In₆NP₂As₃ (P3m1), +1% biaxial strain in the (0001) plane by r2SCAN meta-GGA -> mean atomic volume 25.7 Å3/atom
LiH₃SO (C2/m) by PBEsol+D3 -> mean atomic volume 10.5 Å3/atom
B2 AuMg (Pm-3m), +2.25% biaxial strain in the (001) plane by HSE12+SOC (remark: doubtful: the k-mesh, or the interpolation on it, may be too coarse) -> mean atomic volume 17.9 Å3/atom; vs observed: unstrained AuMg (Pm-3m): volume = 17.31 Å³/atom (diffraction)
Ba2HfZrN4 (I-4) by optB88-vdW -> mean atomic volume 19.7 Å3/atom